{"formula": "Al₃CuPtTi", "sg": "Amm2", "case": "(010)-oriented surface, 5.5 Å thick film", "xc": "PBEsol", "E_surf [J m⁻²]": 2.0}
{"formula": "rhodium silicide", "case": "thin film exposing the (010) face, approximately 9 Å thick, with Co on the outermost Rh sites", "xc": "LDA", "computed E_gap [eV]": 0.0}
{"formula": "SrCu2As2", "sg": "I4/mmm", "case": "(100) surface, 4.1 Å film", "xc": "PBEsol", "E_surf [J m⁻²]": 0.9}
{"formula": "Sn₂Ni₂CoS₂", "sg": "C2/m", "xc": "PET-OMat-S (machine-learned potential)", "Voigt–Reuss–Hill shear modulus [GPa]": 38.35, "isotropic Young's modulus in the Voigt–Reuss–Hill (VRH) scheme [GPa]": 99.01, "frequency of the highest optical mode at Γ in the computed cell [cm-1]": 387.8, "mixing enthalpy with respect to R3̄m Ni₃Sn₂S₂ and R3̄m Co₃Sn₂S₂ [meV atom⁻¹]": 16.43, "Voigt-Reuss-Hill Poisson ratio ν_VRH": 0.291, "longitudinal wave speed c_L in a polycrystal [km/s]": 4.328}
{"formula": "ScPb2TaO6", "sg": "Amm2", "case": "neutral O vacancy (next to 1 Pb, 1 Sc and 1 Ta), 30-atom cell", "xc": "PBEsol", "average outward movement of the atoms coordinating the defect site [Å]": -0.031, "maximum displacement of a host atom from its unrelaxed position [Å]": 0.238}
{"formula": "diiron arsenide", "sg": "P4/nmm", "case": "(100)-oriented surface, 5.4 Å thick film", "xc": "MACE-MPA-0 (machine-learned potential)", "E_surf [J m⁻²]": 1.4}
{"formula": "PbCsBrCl₂", "sg": "Pmn2₁", "xc": "MS2", "remark": "doubtful: it includes the strain energy of another functional's geometry", "mixing enthalpy with respect to Pnma CsPbBr₃ and Pnma CsPbCl₃ [meV atom⁻¹]": 2.214}
{"formula": "alpha-nickel monosulfide", "case": "(101̄0)-oriented surface, 8.8 Å thick film", "xc": "PBE", "computed E_gap [eV]": 0.0, "lab value": "bulk NiS (hexagonal NiAs-type, low-temperature phase, P63/mmc): band gap = 0.15 eV (single crystal, optical reflectivity)"}
{"formula": "ordered W₀.₅Mo₀.₅PAs", "sg": "Cm", "case": "Te-for-As substitution (5-fold site), 12.5% Te doping", "xc": "r²SCAN", "a-axis length [Å]": 11.54, "cell length b [Å]": 3.238, "length of lattice vector c [Å]": 5.224, "average bond length at the dopant site (5 nearest neighbors) [Å]": 2.645, "volumetric strain based on volume per atom [%]": 2.056}
{"formula": "CdI2-type magnesium iodide", "case": "2D form, 2L", "xc": "HSE06+D3(BJ)", "E_vac − E_VBM [eV]": 7.0}
{"formula": "Cu₄OSe", "sg": "P4̄3m", "case": "(110)-oriented surface, 6.6 Å thick film", "xc": "r2SCAN+rVV10", "E_surf [J m⁻²]": 0.6}
{"formula": "Fe₆CoPt", "sg": "R3̄m", "case": "neutral vacant Fe site (next to 3 Co, 10 Fe and 1 Pt), 32-atom host supercell", "xc": "PBEsol", "average outward movement of the atoms coordinating the defect site [Å]": -0.021, "maximum displacement of a host atom from its unrelaxed position [Å]": 0.113}
{"formula": "Al3NPAs", "sg": "Imm2", "case": "Ge substituting for Al (site 1 of 3), 1 in 15", "xc": "LDA", "ΔE_sub [eV]": 1.5}
{"formula": "lithium bismuthate", "sg": "R3̄", "case": "neutral Li self-interstitial, 40-site supercell, all Δμ = 0 relative to the elemental phases", "xc": "r²SCAN", "defect formation enthalpy ΔH_f [eV]": -2.5}
{"formula": "MnP-type nickel germanide", "case": "(010)-oriented surface, 3.5 Å thick film", "xc": "vdW-DF-cx", "E_surf [J m⁻²]": 1.6}
{"formula": "CuSnO₂", "sg": "P4/nmm", "case": "(100)-oriented surface, 3.8 Å thick film", "xc": "PBEsol", "near-Fermi-level density of states (DOS, window half-width ≈ 0.2 eV) [states/eV per atom]": 0.217}